First-principles data

With r²SCAN, we obtain for Nd2BI3Br6 in P63/mcm (remark: 4f moments left out) a magnetic moment of 0.00 μB per atom.

With r²SCAN, we obtain for a (110) slab of potassium metatitanate (K2TiO3) in Cc, No. 9 a surface energy of 0.44 J/m².

With r²SCAN, we obtain for a (100) slab of Be8Ge8BiP15 in P1, No. 1 (remark: may be polar) a surface energy of 1.04 J/m².

Calculations on a (011) slab of InGa3Se5 in P1, No. 1 with r2SCAN+rVV10 yield a surface energy of 0.41 J/m².

Calculations on Mg3WO6 in I4/mmm, No. 139 with r2SCAN+rVV10 yield a density of 5.60 g/cm³, an energy above competing phases of 200 meV/atom and a cohesive energy of 5.72 eV/atom.

With r²SCAN, we obtain for Cu2InSn in P4/mmm, No. 123 a magnetic moment of 0.00 μB per atom.

Calculations on Al4Si3O12 in Cmcm, No. 63 with r2SCANh yield a magnetic moment of 0.00 μB per atom.

Calculations on Ta6In3C4 in P-6m2, No. 187 with PBEsol yield a volume of 14.6 Å³ per atom.

Calculations on a (301) slab of Ta3Co3GaSiAs in C2221, No. 20 (non-spin-polarized) with r²SCAN yield a surface energy of 2.78 J/m².

Calculations on Sr7Pd8AuF48 in P-1, No. 2 with r²SCAN (remark: the magnetic order is undecided) yield a largest atomic moment of 0.54 μB and a magnetisation of 0.01 T.

Calculations on Sr16UW7O40 in P1, No. 1 with r2SCANh yield a magnetic moment of 0.00 μB per atom.

With r2SCAN+U, we obtain for a (010) slab of VSbO5 in Pnma, No. 62 an adsorption energy of NH3 on a metal or metalloid ion of -1.60 eV.

With r²SCAN, we obtain for Sr10Al4Si6O in Immm, No. 71 a formation energy of -0.72 eV per atom.

With r²SCAN, we obtain for Na4Cu2Te2S in Cmcm a density of 3.38 g/cm³, an energy above competing phases of 111 meV/atom and a cohesive energy of 2.92 eV/atom.

With r2SCAN+U, we obtain for Ni(BF4)F in C2/c, No. 15 a magnetic moment of 0.00 μB per atom.

With r²SCAN, we obtain for Ca3(BO3)As in P63/mmc, No. 194 a formation energy of -2.63 eV per atom.

Calculations on NiSi in P63/mmc (no spin) with r²SCAN yield a volume of 12.5 Å³ per atom. In the lab, NiSi (Pnma) shows a volume of 12.09 Å³/atom (diffraction).

With r2SCAN+rVV10, we obtain for a (10-10) slab of sulfur (S) in P3221, No. 154 a surface energy of 0.16 J/m².

Calculations on SnV2O7 in Pa-3, No. 205 with r²SCAN yield an energy of the cheapest swap of two unlike atoms of 2.51 eV.

With HSE06, we obtain for K2Mg2AsP in Pmma, No. 51 a calculated least direct gap of 2.22 eV, a calculated band gap with spin-orbit coupling of 2.13 eV, a density of 2.48 g/cm³ and an energy above competing phases of 1 meV/atom.

With r²SCAN, we obtain for LaSc3Ge2 in P4/nmm, No. 129 a largest atomic moment of 0.30 μB, a magnetisation of 0.16 T, a size of the spin polarisation at Fermi level of 78 % and a lead of parallel spins over the best other order of 4 meV per magnetic atom.

Calculations on the (30-1) surface of Cd2Si2AsP3 in C2 with r²SCAN yield an ionization energy of 5.43 eV.

With r²SCAN, we obtain for NiAgAl2 in Fm-3m a density of 6.62 g/cm³, a cohesive energy of 3.93 eV/atom and a states at Fermi level of 0.227 per eV per atom.

With PBEsol, we obtain for PtSiS in P213, No. 198 a formation energy of -0.79 eV per atom.